Computed values

Ca1 Ga1 Pd1 in Pnma; DFT-r2SCAN; E_form: -0.8 eV per atom
Ga1 S1 in R-3m; DD-r2SCANH with spin-orbit coupling; calculated band gap: 2.9 eV [lab value: Ga1 S1 (3-layer polytype, R-3m): band gap = 2.55 eV (film, room-temperature photoluminescence)]
Mg2TaN3 in Cmc21, temperature: 300; Boltzmann equation in PET-OMAD, on a structure that the potential relaxed and DFT didn't; average κ_L at 300 K (MLIP, BTE): 28.66 W/mK; maximum directional lattice thermal conductivity κ_lat at T = 300 K (BTE with MLIP force constants): 32.28 W/mK; lattice thermal conductivity along the least conductive direction at 300 K (BTE, machine-learned potential): 26.63 W/mK; κ_L anisotropy (max/min) at 300 K from the phonon BTE with an ML potential: 1.21; average lattice thermal conductivity without isotope scattering at 300 K from the Boltzmann transport equation with a machine-learned interatomic potential: 29.22 W/mK; phonon ⟨Γ/ω⟩ at 300 K (MLIP, BTE): 0.69 %
Ga3 Ni4 Sc2 in R-3m; DFT-r2SCAN (remark: the magnetic order is undecided); net magnetic moment μ: 0.1 μB per atom
chalcopyrite MgSiP2; AMSET without the carriers' screening of phonons (r2SCAN's bands fitted to HSE06's, with spin-orbit coupling); Fröhlich scattering fraction for electrons in the impurity-free crystal at 600 K: 93 %; ratio of the maximum n-type power factor along the best axis to the worst-axis power factor at the same carrier concentration (AMSET, 600 K): 1.2; AMSET power factor at 600 K and optimal electron doping along the most favourable axis: 11.6 μW/(cm K²); electrical conductivity σ calculated with AMSET for 10¹⁹ cm⁻³ electron doping at 600 K: 108 S/cm; electron mobility at n = 10¹⁹ cm⁻³ and 600 K (AMSET): 67 cm² V⁻¹ s⁻¹
Hf1 K2 O3 in P63/mcm; DFT-HSE06; lattice thermal conductivity along the most conductive direction at 300 K from the Boltzmann transport equation with HSE06: 6.29 W/mK
Cu2 O2 Sr1 in I41/amd; DFT-r2SCAN; κ_L along the highest-κ direction at 300 K (r2SCAN, BTE): 2.65 W/mK
K1 O8 W2 Y1 in C2/m; r2SCAN with independent particles and HSE06's gap, at long wavelengths; independent-particle birefringence Δn in the long-wavelength limit: 0.017; independent-particle refractive index in the long-wavelength limit: 2.03 [lab value: K1 O8 W2 Y1 (monoclinic I2/c, C2/c): refractive index = 2.01 (at 1000 nm, middle principal value)]
Cu1 Ga1 Hg2 Te4 in I-42m; r2SCAN+rVV10 (remark: without scattering by electrons); lattice thermal conductivity along the a axis at 300 K from the Boltzmann transport equation with r2SCAN: 1.56 W/mK; κ_lat,b (300 K, BTE, r2SCAN): 1.56 W/mK; c-axis lattice thermal conductivity at 300 K from the Boltzmann transport equation with r2SCAN: 0.94 W/mK; average lattice thermal conductivity κ_L at 300 K without isotope scattering (Boltzmann transport equation, r2SCAN): 1.36 W/mK; κ_L along the highest-κ direction at 300 K (r2SCAN, BTE): 1.56 W/mK
Ge3 Sc4 in I-43d, temperature: 300, mass of: Ge, mass: 45.0; Boltzmann equation in the hybrid HSE06, with Ge's mass set to 45 (remark: without scattering by electrons; metallic, and in good metals electrons carry most of the heat; the lattice part leaves out scattering by electrons, so may be too high); κ_L along b at 300 K (BTE, HSE06, one element's mass modified): 6.85 W/mK; κ_lat,c (300 K, BTE, HSE06, mass substitution on one element): 6.85 W/mK
Ba5 Bi3 O1 in Fmmm; DFT-r2SCAN; shear modulus: 18 GPa; Young's modulus E: 44 GPa
Hg3 Sr4 Tl1 in I4/mmm; DFT-r2SCAN; √⟨v_F²⟩: 6.35 10⁵ m/s; intraband plasma frequency for a-axis polarisation: 4.30 eV; plasma frequency for light polarized along b: 4.30 eV; plasma frequency for light polarized along c: 4.16 eV
Mg3Nb2O8 in I41/a; r2SCAN, harmonic; softest optical mode frequency at the Γ point (r2SCAN, negative for an unstable mode): 58 cm⁻¹; highest Γ-point phonon frequency without LO-TO splitting (r2SCAN): 859 cm⁻¹; r2SCAN frequency of the softest cell-doubling mode (imaginary shown as negative): -40 cm⁻¹; r2SCAN most negative phonon frequency (0 if no imaginary modes): -40 cm⁻¹; maximum phonon frequency (r2SCAN): 869 cm⁻¹
Al3 Sc7 (012) surface in Immm; DFT-r2SCAN; WF: 3.5 eV
In2 Mg3 S6 in R3; DFT-r2SCAN; net magnetic moment μ: 0.0 μB per atom
N6 Si1 Sr7 in Pbcn; DFT-r2SCAN; volumetric mass density: 4.70 g/cm³; energy above the convex hull of competing phases: -4 meV per atom; cohesive energy of the solid: 4.21 eV per atom